Crystal  Space group  System  Method  Remark  Calculated bandgap energy [eV]  experiment
L21 Zr$_{2}$TiAl  -  -  r²SCAN  -  0.00  -
Co$_{2}$Pt$_{3}$(110) surface  #139  t$_{film}$ = 3.8 Å  HSE  -  0.00  -
Ti$_{2}$TaGe$_{6}$(001) surface  #21  t$_{film}$ = 20.2 Å  r2SCAN+SOC  -  0.00  -
CuAl$_{2}$Se$_{3}$I(010) surface  #8  t$_{film}$ = 5.8 Å  r2SCAN+D3(BJ)-ATM  -  0.44  -
AgCdGaTe$_{3}$(010) surface  #8  t$_{film}$ = 6.7 Å  rMS-RPBEl  -  1.35  -
FeCo$_{2}$Pt(100) surface  #119  t$_{film}$ = 3.6 Å  r²SCAN  -  0.00  -
ordered KI$_{0.75}$Cl$_{0.25}$  #221  -  GGA-PBEsol  -  4.07  -
CoPtZn2  Fm-3m  (110) surface, 8.3 Å film  HSE03  -  0.00  -
SiO2  P6222  -  LDA  -  5.47  SiO2 (amorphous): band gap 8.9 eV (approximate)
Tl2ReCl2Br4  C2/m  (001) surface, 5.9 Å film  HSEsol  not the ground state  2.38  -
CsICl$_{6}$(11$\bar{2}$0) surface  #166  t$_{film}$ = 10.0 Å  HSE  -  3.10  -
InBiTe(010) surface  #62  t$_{film}$ = 8.9 Å  HISS  -  0.51  -
Rh$_{2}$AgAuP$_{4}$O$_{16}$  #12  -  BEEF-vdW  -  0.00  -
Ti$_{6}$NO$_{2}$(11$\bar{2}$0) surface  #162  t$_{film}$ = 7.7 Å  HSE  -  0.00  -
CuGa$_{2}$Te$_{4}$  #121  -  r2SCAN+D4+SOC  -  0.00  -
ordered MoS$_{0.5}$Se$_{0.5}$Te  #8  nanosheet, 2-layer slab  SCAN+rVV10  -  1.16  -
DyNiIn$_{2}$(001) surface  #63  t$_{film}$ = 3.7 Å  MS-PBEl  -  0.00  -
CdO  -  (110) film, about 11 Å thick, with Mg for the outermost Cd  HSE  -  1.93  -
Hf4Zr2C3O2  C2  -  GGA-PBEsol  -  0.00  -
scheelite-type sodium rhenate(VII)  -  (001) surface plane, t$_{film}$ = 11.5 Å  LDA  -  3.47  -
CaLaInGa(110) surface  #216  t$_{film}$ = 5.3 Å  r²SCAN  -  0.00  -
Li3AlGa2O6  Cm  (010) surface, 9.2 Å film  LDA  -  1.88  -
ThPt$_{2}$(001) surface  #139  t$_{film}$ = 21.5 Å  GGA-PBEsol  -  0.00  bulk ThPt2 (I4/mmm): band gap 0 eV (metallic, no gap)
AuZn$_{2}$Ga(110) surface  #123  t$_{film}$ = 12.3 Å  HSE12  -  0.00  -
hafnium germanate(100) surface  #113  t$_{film}$ = 9.2 Å  HSE  -  4.87  -
PdAu2Zn6  C2/m  (100) surface, 12.5 Å film  r²SCAN  -  0.00  -
Si$_{4}$CGe$_{3}$(100) surface  #121  t$_{film}$ = 7.9 Å  HSE  -  0.26  -
anatase-type TaNO  -  -  HSEsol+SOC  -  2.56  TaNO (P21/c): band gap 2.5 eV
LaMnO3  R-3c  -  r2SCAN+rVV10  -  0.00  LaMnO3 (Jahn-Teller distorted perovskite, Pnma): band gap 1.5 eV (single crystal, reflectance with Kramers-Kronig analysis)
Ca$_{2}$PbSnO$_{6}$(010) surface  #14  t$_{film}$ = 5.8 Å  HSE  -  2.82  -
Ag$_{3}$Ga$_{2}$AlSeS$_{5}$  #1  -  HSE  -  2.41  -
PdCu  #166  -  r²SCAN  -  0.00  PdCu (Pm-3m): band gap 0 eV (metallic, no gap)